| formula | space group | theory | result | measured |
|---|---|---|---|---|
| Ba2AgTeO6 | #225 | r2SCAN | density of electronic states at εF 0.28 per eV per atom | - |
| Ba2Mg4Zn3Ga | #115 | r2SCAN | worst-axis ρ0λ 45.6 ×10⁻¹⁶ Ω m²; current spin polarisation P 0.0 % | - |
| Au2InTe4 | #141 | r²SCAN+rVV10 | Au 5d orbital occupancy per atom 9.6; normalized first moment of the occupied Au 5d projected density of states about EF -4.82 eV; In 5s orbital occupancy per atom 1.2; normalized first moment of the occupied In 5s projected density of states about EF -6.08 eV; In 5p orbital occupancy per atom 1.7; Te 5s orbital occupancy per atom 1.8 | - |
| SnS | Fddd | r²SCAN+rVV10 | calculated minimum vertical gap between the valence and conduction bands 0.39 eV; bandgap calculated with spin–orbit coupling (SOC) 0.24 eV | SnS (orthorhombic, Pnma): smallest direct gap = 1.3 eV (bulk), band gap = 1.07 eV (ceramic) |
| Mn9Co4Ga11 | #8 | r2SCAN | minimum cobalt–gallium bond distance d_min 2.38 angstrom; minimum manganese–cobalt bond distance d_min 2.52 angstrom; nearest-neighbour spacing d(Mn–Mn) 2.62 angstrom; minimum manganese–gallium bond distance d_min 2.65 angstrom | - |
| La2Ni3Ge5 | #72 | r2SCAN | average interband contribution to Im(ε) in the 800–2500 nm range 36 | - |
| ScNi3B2 | #74 | r2SCAN | free-carrier plasma frequency 3.54 eV; rms Fermi velocity ⟨v_F²⟩^(1/2) 2.96 ×10⁵ m/s; ρ·λ 12.8 ×10⁻¹⁶ Ω m²; minimum unscreened plasma frequency 2.87 eV; maximum plasma frequency 4.23 eV; figure of merit ρλ along the optimal transport axis 9.57 ×10⁻¹⁶ Ω m² | - |
| BaSbSe2F | #2 | r²SCAN+rVV10 | elastic constant C45 1.2 GPa; elastic constant C46 1.2 GPa; elastic constant C56 0.1 GPa | - |